compound; symmetry; case; functional; cell volume per atom [Å^3/atom]; experimental value
zircon-type yttrium(III) phosphate; -; -; DFT-PBE; 12.3; volume = 11.87 Å³/atom (diffraction)
TiNiGe half-Heusler; -; -; DFT (LDA); 14.2; -
TlLi2Sb; Fm-3m; -; PET-OMAD-S (machine-learned potential); 20.9; -
zincblende indium monophosphide; -; under biaxial strain of +0.75% in the (111) plane; DFT-PBE; 26.6; unstrained InP (F-43m): volume = 25.27 Å³/atom (diffraction)
AgIn; P-3m1; -; PET-OMAD-S (machine-learned potential); 20.4; -
Mg4SiGe; P4/mmm; -; DFT-r2SCAN; 21.3; -
Pt2Cu; P-3m1; -; rVV10; 14.9; -
GaAlAs2; R-3m; -; GFN1-xTB (tight binding); 18.1; -
wurtzite carborundum; -; under biaxial strain of +3% in the (0001) plane; DFT-PBEsol; 10.9; unstrained SiC (P63mc): volume = 10.34 Å³/atom (diffraction)
WPtGe2; Fm-3m; -; DFT-PBEsol; 14.9; -
Rh2CuAl; Pmm2; -; DFT-PBE; 13.6; -
Pb3NBi; Pm-3m; -; DFT-PBE; 26.8; -
C; R-3m; at 4 GPa; rev-vdW-DF2; 8.3; C (Fd-3m) at ambient pressure: volume = 5.67 Å³/atom (diffraction)
wurtzite aluminium nitride; P63mc; under biaxial strain of +4.5% in the (0001) plane; DFT-r2SCAN; 11.0; unstrained AlN (P63mc): volume = 10.43 Å³/atom (diffraction)
Cs4ICl3; Im-3m; -; DFT-PBEsol; 37.3; -
lithium fluoride; Fm-3m; at a pressure of 5 GPa; DFT-PBE; 7.9; LiF (Fm-3m) at ambient pressure: volume = 8.17 Å³/atom (diffraction)
Ta2VN3; P-62m; -; DFT-PBE; 11.0; -
KYSe2; R-3m; -; PET-OMat-S (machine-learned potential); 29.6; -
TaW2; I4/mmm; -; PET-OMAD-S (machine-learned potential); 16.3; -
rocksalt barium monosulfide; Fm-3m; -; DFT-r2SCAN; 33.1; volume = 32.58 Å³/atom (diffraction)
YNiSb; F-43m; under biaxial strain of +3.6% in the (001) plane; DFT-PBE; 22.9; unstrained YNiSb (F-43m): volume = 20.96 Å³/atom (diffraction)
AuCu2In; P-3m1; -; DFT-PBEsol; 15.8; -
rocksalt strontium monosulfide; Fm-3m; uniaxially strained by +2.4% along [111]; DFT-PBEsol; 27.0; unstrained SrS (Fm-3m): volume = 27.14 Å³/atom (diffraction)
mercury(II) telluride; F-43m; at a pressure of 4 GPa; optB88-vdW; 32.8; HgTe (F-43m) at ambient pressure: volume = 33.85 Å³/atom (diffraction)